Calculated properties

With r2SCAN, we obtain for CoZnSi in P2₁/m a V/N of 13.5 Å3/atom.

Calculations on V₂Si in I4/mcm with PBEsol+DMFT yield a calculated energy band gap of 0.00 eV.

Experiment gives unstrained LaGaO3 (Pnma) a band gap of 4.4 eV. Calculations on orthorhombic perovskite LaGaO₃ (shear strain of +3.6% between the [100] and [010] directions) with HSE06 yield a calculated energy band gap of 5.41 eV.

With r2SCAN, we obtain for MoPt₅ in Cmmm a lowest zone-center optical phonon frequency (negative if imaginary) of 90.77 cm⁻¹.

With r2SCAN, we obtain for La₄SnS₃ in I4/mmm a density of states within about 0.4 eV of the Fermi energy of 0.443 states/eV per atom and a highest zone-center phonon frequency of the computed cell of 250.9 cm⁻¹.

Calculations on Ba₂Sr₂Mg₄Si₃Ge in I4mm with PET-OMat-S (machine-learned potential) yield an isotropic shear modulus μ (Hill approximation) of 26.80 GPa, a VRH-averaged elastic modulus E of 64.25 GPa, a highest zone-center phonon frequency of the computed cell of 281.1 cm⁻¹, a ΔH_mix relative to BaSrMg₂Si₂ (P4mm) and BaSrMg₂Ge₂ (P4mm) of 0.354 meV per atom, a ν_VRH of 0.199 and a longitudinal sound velocity vl (polycrystalline) of 4.490 km s⁻¹.

With LDA, we obtain for MnFeNiGa in F-43m a V/N of 11.1 Å3/atom.

Calculations on Zr3S2Se4 in R3 with HSE06+D3 yield a V/N of 25.1 Å3/atom.